Simulation summary

When Ni6SiGa (P4/mmm) is calculated with r2SCAN+rVV10, the formation energy is -0.4 eV/atom. We ran DFT-PBEsol on β-cristobalite silicon dioxide (I-42d) (ε_[100] = +2%, uniaxial) (remark: without LO-TO splitting) and found that its highest zone-center phonon is 1121 cm-1. When unstrained SiO2 (P42/mnm) is measured, the highest zone-centre phonon is 966.2 cm⁻¹ (Raman). When Ba2HfS2Se2 (I4/mmm) is calculated with WC (remark: doubtful: it includes the strain energy of another functional's geometry), the formation energy is -1.9 eV/atom. When Lu2O2Te (P-3m1) (+0.5% isotropic strain within the (10-10) plane) is calculated with DFT-HSE06, the lattice constant c is 7.121 Å, the density is 9.369 g/cm³, the mean distance to the nearest neighbour is 2.399 Å, the shortest distance from Lu to its first shell of neighbours is 2.224 Å, the longest distance from Lu to its first shell of neighbours is 2.276 Å and the strain normal to the (10-10) plane is -0.366 %. We ran DFT-PBEsol on cadmium diarsenide (I4_122) and found that its volume is 25 Å³/atom. When SnNi3 (I4/mmm) is calculated with DFT-HSE06, the density of states within about 0.2 eV of the Fermi level is 0.359 states/eV per atom and the mean Fermi velocity is 6.972 10⁵ m/s. We ran PBEsol+DMFT on Sn2NiOsNb2 (I-42d) and found that its calculated band gap is 0.0 eV. We ran GW (G0W0@HSE06) on Ba4PbO5 (I4) (+3% biaxial strain in the (001) plane, other dimensions held) and found that its calculated smallest direct gap is 4.189 eV. When Al2Mo3V3C4 (P-3m1) is calculated with DFT-PBEsol, the formation energy is -0.3 eV/atom. When GeSbSe3 (R-3) is calculated with optPBE-vdW, the volume is 28 Å³/atom. When Pd3Zn (Pmmm) is calculated with rev-vdW-DF2, the mean Fermi velocity is 2.948 10⁵ m/s. We ran LDA+U on Y2Ni2Sn (Immm) and found that its density of states within about 0.2 eV of the Fermi level is 0.734 states/eV per atom. We ran DFT-PBEsol on HgKLiTe (F-43m) (remark: doubtful) and found that its mean electronic relative permittivity is 9.638 and its long-wavelength refractive index (mean over directions) is 3.104. When Zr3STe5 (P3m1) is calculated with DFT-HSE06, the density of states within about 0.2 eV of the Fermi level is 0.136 states/eV per atom. When CaH4O2Br2 (C2/m) is calculated with evGW@r2SCAN, the calculated smallest direct gap is 8.913 eV. When zinc-blende GaAs (F-43m) (-1% biaxial strain in the (110) plane) is calculated with DFT-r2SCAN, the density is 5.356 g/cm³, the mean distance to the nearest neighbour is 2.437 Å, the shortest distance from Ga to its first shell of neighbours is 2.437 Å, the longest distance from Ga to its first shell of neighbours is 2.448 Å and the strain normal to the (110) plane is 0.550 %. In the lab, unstrained GaAs (zinc-blende, F-43m) shows a density of 5.317 g/cm³ (X-ray density from lattice constant). When MgHg3SeTe3 (R3m) is calculated with DFT-PBEsol, the shear modulus (Hill average) is 12.97 GPa, the Young's modulus (Hill average) is 35.06 GPa, the elastic constant C11 is 59.28 GPa, the elastic constant C12 is 29.44 GPa, the elastic constant C13 is 26.94 GPa and the elastic constant C33 is 69.21 GPa. We ran MACE-MPA-0 (machine-learned potential) on WRh2Cu (I4/mmm) and found that its volume is 14 Å³/atom. When AgPtCd2 (Pmmm) (in the Mg2PtAg lattice) is calculated with DFT-r2SCAN, the calculated band gap is 0.0 eV. When CuSi2P3 (Imm2) is calculated with DFT-r2SCAN, the formation energy is -0.3 eV/atom. We ran DFT-PBEsol on In3Ca (Pm-3m) and found that its volume is 25 Å³/atom. We ran PET-MAD-S 1.6 (machine-learned potential) on Ag2Sc3In (P4/mmm) (remark: without LO-TO splitting) and found that its highest zone-center phonon is 201 cm-1. We ran DFT-r2SCAN on Zn2CuMg (Cmmm) and found that its density is 6.244 g/cm³, its mean distance to the nearest neighbour is 2.701 Å, its lattice constant a is 5.402 Å, its lattice constant b is 5.403 Å, its lattice constant c is 3.983 Å and its mean distance from the Cu site to its 12 nearest neighbours is 2.740 Å. When BaCaSr2Au8 (C2/m) is calculated with DFT-HSE06 (remark: doubtful: the cell and its end members may not have kept one structure), the energy of mixing from BaSrAu4 and CaSrAu4 in the Immm structure is 10.02 meV/atom.